2H-AgNiO2 (P63/mmc)
functional: r2SCAN
density of states within about 0.4 eV of the Fermi level: 0.398 states/eV per atom
spin polarisation near the Fermi level: 99.57 %
largest spin moment on one atom: 1.001 μB
experiment: AgNiO2 (2H delafossite, charge-ordered tripled cell, P6322): ordered moment 1.552 μB (for Ni, 4 K, neutron powder diffraction)

monoclinic Al$_9$Ni$_2$ (No. 14)
functional: r²SCAN+SOC
density of states within about 0.4 eV of the Fermi level: 0.314 states/eV per atom

tetragonal CdYb$_2$S$_4$ (No. 141), substitutional In impurity at the Cd site (InCd), sublattice concentration 1/4
functional: HSE06
density of states within about 0.4 eV of the Fermi level: 0.558 states/eV per atom

monoclinic Ru$_3$TiO$_8$ (No. 10)
functional: r²SCAN+D3(BJ)-ATM
density of states within about 0.4 eV of the Fermi level: 0.578 states/eV per atom

tetragonal Ir$_3$Si (No. 140), substitutional Ta impurity at the Ir site (TaIr) (13-fold site), sublattice concentration 1/24
functional: HSE06
density of states within about 0.4 eV of the Fermi level: 0.331 states/eV per atom

orthorhombic Al$_6$Rh$_2$CoRu$_3$ (No. 65), neutral missing Ru atom (VRu) (site 2 of 2), cell size N$_{atoms}$ = 36
functional: HSE06
density of states within about 0.4 eV of the Fermi level: 0.246 states/eV per atom

triclinic Al$_2$GaN$_2$As (No. 1), substitutional Cd impurity at the Ga site (CdGa) (site 1 of 2), sublattice concentration 1/8
functional: optB86b-vdW
density of states within about 0.4 eV of the Fermi level: 0.064 states/eV per atom

L12 Ni$_3$Mn, substitutional Ga impurity at the Ni site (GaNi), sublattice concentration 1/24
functional: TM
density of states within about 0.4 eV of the Fermi level: 0.864 states/eV per atom
spin polarisation near the Fermi level: 2.93 %
largest spin moment on one atom: 3.364 μB

ZrW2Cr3N6 (P312)
functional: r2SCAN
density of states within about 0.4 eV of the Fermi level: 0.377 states/eV per atom
spin polarisation near the Fermi level: 47.68 %
largest spin moment on one atom: 2.225 μB

trigonal Sn$_5$Cu$_4$Au$_2$Pd (No. 156), substitutional Ni impurity at the Cu site (NiCu) (site 1 of 4), sublattice concentration 1/12
functional: vdW-DF-cx
density of states within about 0.4 eV of the Fermi level: 0.417 states/eV per atom

monoclinic Pd$_7$Co (No. 12), substitutional Ru impurity at the Co site (RuCo), sublattice concentration 1/4
functional: r2SCAN
density of states within about 0.4 eV of the Fermi level: 1.030 states/eV per atom
spin polarisation near the Fermi level: -30.72 %
net spin moment of the cell: 19.22 μB
largest spin moment on one atom: 2.376 μB

rhombohedral Cr$_4$SrSe$_8$ (No. 166), substitutional Ta impurity at the Cr site (TaCr) (site 1 of 2), sublattice concentration 1/8
functional: SOGGA
density of states within about 0.4 eV of the Fermi level: 0.404 states/eV per atom
spin polarisation near the Fermi level: 66.23 %
net spin moment of the cell: 19.15 μB
largest spin moment on one atom: 2.791 μB

tetragonal Ni$_2$Co$_5$Fe$_7$ (No. 123), substitutional Pt impurity at the Fe site (PtFe) (site 4 of 4), 7.14% Pt substitution
functional: r2SCAN
density of states within about 0.4 eV of the Fermi level: 0.571 states/eV per atom
spin polarisation near the Fermi level: -53.54 %
net spin moment of the cell: 60.92 μB
largest spin moment on one atom: 3.359 μB

rock salt HfC (No. 225), substitutional Pd impurity at the Hf site (PdHf), 6.25% Pd substitution
functional: r2SCAN
density of states within about 0.4 eV of the Fermi level: 0.139 states/eV per atom

tetragonal AuBa$_2$Te$_2$F$_2$ (No. 115), neutral missing F atom (VF) (site 1 of 2), cell size N$_{atoms}$ = 28
functional: PBEsol
density of states within about 0.4 eV of the Fermi level: 0.413 states/eV per atom

hexagonal Ta$_3$HfC$_2$ (No. 194), neutral missing Hf atom (VHf), cell size N$_{atoms}$ = 48
functional: r2SCAN
density of states within about 0.4 eV of the Fermi level: 0.510 states/eV per atom